compound; space group; case; lab value; functional; remark; result
triclinic CaGe₂O₅; -; Mo atom occupying a Ge lattice site (site 2 of 3), 1-in-12 replacement; -; r²SCAN+rVV10; doubtful; calculated maximum gap around the Fermi energy 1.985 eV
B2 PdIn; -; W atom occupying an In lattice site, 1-in-16 replacement; -; DFT-HSE06; -; electronic DOS in a window of about ±0.4 eV centered on the Fermi energy 0.382 states/eV per atom
thorium titanate; C2/m, monoclinic; -; volume = 12.86 Å³/atom (diffraction); SG4; -; mean atomic volume 12.7 Å3/atom
Cs1 P1 S1 Se2; Immm, orthorhombic; (110) face, 11.4 Å thick film; -; HISS; -; calculated energy band gap 3.00 eV
YSeF; P21/m; Sb substituting for Se (site 4 of 4), 1 in 16; -; DFT-HSE06; -; "total spin magnetic moment of the cell 1 μ_B; max. atomic spin moment m_s 0.440 μ_B"
Hf1 S6 Sn1 Ti1; R3, rhombohedral; atomically thin sheet, 1L; -; HSE06+D3(BJ); doubtful: it includes the strain energy of another functional's geometry; ΔH_f -1.15 eV atom⁻¹
Ag2GeSTe2; Cmc21; (010) surface, 10.9 Å film; -; DFT-r2SCAN; -; E_surf 0.21 J m-2
Al1 Co1 Cu1 Ru1; F4̄3m, cubic; (110) face, 6.1 Å thick film; -; HISS; doubtful: the cell's symmetry or starting geometry may have kept it from a lower structure; net magnetic moment μ 0.68 μ_B/atom
CoTeS; P3m1; -; -; DFT-HSE06; -; calculated energy band gap 0.00 eV
Al3 Ir1 Ni2 Y3; P31m, trigonal; neutral interstitial Al, 27 atoms/cell; -; DFT-r2SCAN; -; maximum host-atom displacement Δr_max 2.227 Å
Al1 Ga1 Te3; Cc, monoclinic; (010) face, 18.9 Å thick film; -; DFT-r2SCAN; -; E_surf 0.36 J m-2
Pd2 Te3; R3̄m, rhombohedral; (112̄0) face, 8.1 Å thick film; -; DFT-r2SCAN; -; E_surf 0.61 J m-2
As1 Mg1 P1 Sn1; I2₁2₁2₁, orthorhombic; Te atom occupying an As lattice site, 1-in-8 replacement; -; DFT-HSE06; -; "calculated maximum gap around the Fermi energy 1.382 eV; calculated electronic gap between occupied and empty levels 0.000 eV"
Ca1 Ir2 Nb2; I4/mmm, tetragonal; neutral Ir-site vacancy, 25 atoms/cell; -; DFT-PBEsol; -; electronic DOS in a window of about ±0.4 eV centered on the Fermi energy 0.630 states/eV per atom
Ru1 Sn2; I4/mcm, tetragonal; Fe atom occupying a Ru lattice site, 25% Fe-doped; -; DFT-PBEsol; -; "lattice constant a 6.418 Å; unit-cell edge length c 5.558 Å; average distance from the impurity site to the 10 nearest atoms 2.789 Å; lattice volume change on a per-atom basis -0.779 %"
Si27PC4; P1; close pair; -; DFT-HSE06; doubtful: it includes the strain energy of another functional's geometry; pair association energy (negative favors association) 0.765 eV
Nb₂SC MAX phase; -; Se atom occupying a S lattice site, 1-in-8 replacement; -; DFT-r2SCAN; -; substitution energy 0.79 eV
As1 Cu1 Ga2 Te2; I4̄m2, tetragonal; (100) face, 10.4 Å thick film; -; DFT-PBEsol; -; work function 4.11 eV
Al4 Fe3 Mn2; P3̄m1, trigonal; (101̄0) face, 10.6 Å thick film; -; DFT-PBEsol; -; "electronic DOS in a window of about ±0.2 eV centered on the Fermi energy 0.865 states/eV per atom; spin polarization around the Fermi energy -23.10 %; max. atomic spin moment m_s 3.318 μ_B"
Hf2 Ir2 La1; I4/mmm, tetragonal; Pt atom occupying an Ir lattice site, 25% Pt-doped; -; MS2; -; electronic DOS in a window of about ±0.4 eV centered on the Fermi energy 0.723 states/eV per atom
NbFeIrNi; Pmmm; Li substituting for Ni, 1 in 8; -; r²SCAN+rVV10; doubtful: it includes the strain energy of another functional's geometry; substitution energy 1.17 eV
tungsten digermanide; I4/mmm, tetragonal; Au atom occupying a W lattice site, 1-in-9 replacement; -; SevenNet-0 (machine-learned potential); -; substitution energy 1.17 eV
TiNbO4; -; (110) film, about 7 Å thick ({100} on the underlying tetragonal axes), with S for the outermost O; -; TM; -; calculated energy band gap 0.00 eV
Ag1 Cu1 Ge2 La1; I4̄m2, tetragonal; (100) face, 6.4 Å thick film; -; r²SCAN+D3(BJ)-ATM+SOC; -; work function 3.93 eV